| formula | space group | system | functional | remark | result | measured |
|---|---|---|---|---|---|---|
| tetragonal AgCu2ZrSe4 | I-42m | - | DFT (r2SCAN) | - | crystallographic density Dx 5.556 g/cm³; mean nearest-neighbour distance 2.457 Å; a-axis lattice constant 5.673 Å; c-axis lattice parameter 11.92 Å; average nearest-neighbor distance at the 4-coordinate Zr site 2.556 Å | - |
| monoclinic FeMn2S4 | C2/m | - | DFT (LDA) | - | density of electronic states g(E) within roughly 0.2 eV on either side of the Fermi level 0.695 states/eV per atom; DOS spin polarization near EF -3.79 %; largest local spin magnetic moment μ_spin 0.793 μB | - |
| orthorhombic Co3Ni7 | Amm2 | - | DFT (PBEsol) | - | net magnetization 0.9 μB/atom | - |
| AlGa | R-3m | -1.5% biaxial strain in the (0001) plane | MACE-MPA-0 (machine-learned potential) | - | average volume per atom 17 Å3/atom | - |
| YOs3B2 | P6/mmm | - | hybrid DFT (HSE06) | - | density of electronic states g(E) within roughly 0.2 eV on either side of the Fermi level 0.435 states/eV per atom | - |
| orthorhombic Mn5FeC2 | Pmn2_1 | at a pressure of 6 GPa | LAK | - | density of electronic states g(E) within roughly 0.4 eV on either side of the Fermi level 1.072 states/eV per atom | - |
| lakargiite (CaZrO3) | - | [010] axis strained uniaxially by +1.6% | DFT (r2SCAN) | - | distance from O to its farthest first-shell neighbor 2.447 Å; avg. transverse strain εT -0.358 % | - |
| tetragonal Ag7Cu | P4/mmm | - | hybrid DFT (HSE06) | - | density of electronic states g(E) within roughly 0.2 eV on either side of the Fermi level 0.229 states/eV per atom | - |
| zinc-blende ZnS | F-43m | - | DFT (PBEsol) | - | average volume per atom 19 Å3/atom | volume 19.78 Å³/atom (diffraction) |
| monoclinic Sc6Bi2SbS3 | C2/m | - | DFT (PBEsol) | - | formation enthalpy -1.4 eV atom⁻¹ | - |
| monoclinic S | C2/c | ε_biax = +1.5% in the (100) plane, all other strains zero | TPSSh | - | calculated lowest direct band-gap energy E_dir 3.149 eV | - |
| trigonal Bi2SiN2O2 | P-3m1 | - | SCAN | - | average volume per atom 17 Å3/atom | - |
| delafossite LaCuO2 | - | - | DD-r2SCANH+SOC | - | calculated band-gap energy 4.5 eV | - |
| tetragonal AlCrRh4Ga2 | P4/mmm | at a pressure of 6 GPa | DFT (PBEsol) | - | a-axis lattice constant 4.183 Å; c-axis lattice parameter 5.923 Å; crystallographic density Dx 10.09 g/cm³; mean nearest-neighbour distance 2.557 Å; d_min(Al–first shell) 2.552 Å; distance from Al to its farthest first-shell neighbor 2.552 Å | - |
| CdCoF5 | Immm | - | DFT (r2SCAN) | doubtful: two programs disagree under PBEsol | net magnetization 0.6 μB/atom | - |
| monoclinic Au4Mn2Li3 | C2/m | - | PET-OMat-S (machine-learned potential) | - | B0 70 GPa | - |
| Au5AgSb | P4/mmm | - | rSCAN | doubtful: it includes the strain energy of another functional's geometry | formation enthalpy 0.0 eV atom⁻¹ | - |
| trigonal Ca3Ga3Si2SbO14 | P321 | biaxial ε∥ = -1.5%, (0001) plane | DFT (PBEsol) | - | electron effective mass 0.46 m_0 | - |
| CrCo4Ga3 | P4/mmm | - | hybrid DFT (HSE06) | doubtful | formation enthalpy 0.0 eV atom⁻¹ | - |
| rhombohedral Mo2CoPtAl8 | R3 | ε_biax = -4.5% in the (10-10) plane, all other strains zero | PET-OMat-S (machine-learned potential) | - | strain energy 74.31 meV atom⁻¹; mean in-plane stress σ∥ (positive = tensile) -19.60 GPa | - |
| rhombohedral Pd2Se3 | R-3m | - | r2SCAN+rVV10 | - | density of electronic states g(E) within roughly 0.2 eV on either side of the Fermi level 0.315 states/eV per atom | - |
| K2NiF4-type Ca2GeO4 | - | biaxial ε∥ = -0.75%, (100) plane | DFT (r2SCAN) | - | hole effective mass mh* harmonically averaged over directions 1.272 m_0; optical transition energy (median) 9.959 eV; strain energy 1.625 meV atom⁻¹; mean in-plane stress σ∥ (positive = tensile) -2.626 GPa | - |
| orthorhombic W2TiMoTe8 | Pmm2 | - | r2SCAN+rVV10 | - | average volume per atom 26 Å3/atom | - |
| monoclinic TaNbN | Cm | biaxial ε∥ = -0.75%, (001) plane | DFT (r2SCAN) | - | average volume per atom 13 Å3/atom | - |